Computed values

| crystal | space group | case | experiment | method | remark | result |
|---|---|---|---|---|---|---|
| manganese disulfide (MnS₂) | - | 2D sheet, 180°-twisted bilayer, S-on-Mn stacking | - | DFT-r2SCAN | doubtful | ionization potential 5.81 eV |
| orthorhombic platinum silicide | - | - | volume 14.79 Å³/atom (diffraction) | MACE-MPA-0 (machine-learned potential) | - | atomic volume 15.2 Å³/atom |
| BiSbSe₃ | - | 2D sheet, bilayer, parallel stacking, Se above subsurface Se | - | PBE+D3(BJ) | doubtful | conduction band minimum below the vacuum level 4.96 eV |
| La2Br3Cl3 | P-3 | 2 + 2 superlattice | - | DFT-r2SCAN | - | formation enthalpy -2.61 eV/atom |
| gallium selenide (GaSe) | - | 2D sheet, two monolayers stacked with a 180° twist, selenium above selenium | - | PBEsol+D3(BJ) | - | calculated smallest valence-to-conduction band gap at the same k-point 1.929 eV |
| orthorhombic titanium tin oxide (TiSnO₄) | Cmmm | SL with (m, n) = (3, 3) | - | DFT-PBEsol | - | mean bond length at the Sn site for 6-fold coordination 2.064 Å |
| tetragonal cobalt nickel germanide (CoNiGe₄) | P4/mmm | - | - | PET-OMat-S (machine-learned potential) | - | incompressibility 125 GPa |
| trigonal WMoSe₂S₂ | P3m1 | SL with (m, n) = (4, 4) | - | GFN1-xTB (tight binding) | doubtful: it relaxed to a cell whose proportions differ from the given one's by over 8% | atomic volume 18.2 Å³/atom |
| platinum disulfide (PtS₂) | - | 2D sheet, parallel-stacked bilayer, S on top of Pt | - | MS2 | - | conduction band minimum below the vacuum level 4.65 eV |
| thallium(I) oxide (Tl₂O) | - | 2D sheet, bilayer, one layer rotated by 180°, Tl over deeper-lying Tl | - | PBE+D3(BJ) | - | interlayer binding energy of the bilayer 0.373 J m⁻² |
| tetragonal thorium nitride chloride (ThNCl) | P4/nmm | - | - | DFT-r2SCAN | - | atomic volume 19.5 Å³/atom |
| BiSbSe₂Te | - | 2D sheet, 180°-twisted bilayer, Se-on-Te stacking | - | PBE0@PBE | doubtful | ionization potential 5.76 eV |